ErNiSi3 (Cmmm): calculated and measured properties

Volume: calculated: DFT (PBE) 16.14 Å³/atom; r2SCAN meta-GGA 15.92 Å³/atom | experiment: 16.12 Å³/atom (295 K, diffraction)